Y₃Sc₃Ga₂N₈ in R3m by BEEF-vdW => average volume per atom 12 A^3/atom
AuIn2 in Fm-3m, -1.5% uniaxial strain along [111] by SCAN+rVV10 => electronic DOS in a window of about ±0.2 eV centered on the Fermi energy 0.282 states/eV per atom, Fermi-surface average of vF 12.67 10⁵ m/s, energy relative to the unstrained structure -0.105 meV/atom, longitudinal stress in uniaxial tension (+) or compression (−) -0.915 GPa
ordered In₀.₁₂₅Sc₀.₈₇₅N in R-3m by SevenNet-0 (machine-learned potential) => B0 174 GPa
TaSi₂ in Cmcm by r2SCAN+rVV10 => average volume per atom 15 A^3/atom [observed: TaSi2 (P6422): volume 14.47 Å³/atom (diffraction)]
Rb₄HfS₄ in I-42m, at 4 GPa by HSE06 => a-axis length 7.489 Å, c 10.71 Å, crystallographic density Dx 3.586 g/cm3, mean NN distance 2.679 Å, shortest center-to-vertex distance in the Rb coordination polyhedron 3.054 Å, longest Rb bond length in the first coordination shell 3.056 Å
Nb₄CrOsB₄ in P4/m by PBEsol => electronic DOS in a window of about ±0.2 eV centered on the Fermi energy 0.491 states/eV per atom
ZnTaVO₆ in Cm by M06-SX => theoretical direct band gap 4.584 eV
CsNa2SbSe4 in I-42m, +1.6% uniaxial strain along [100] by mBEEF => theoretical energy band gap 2.3 eV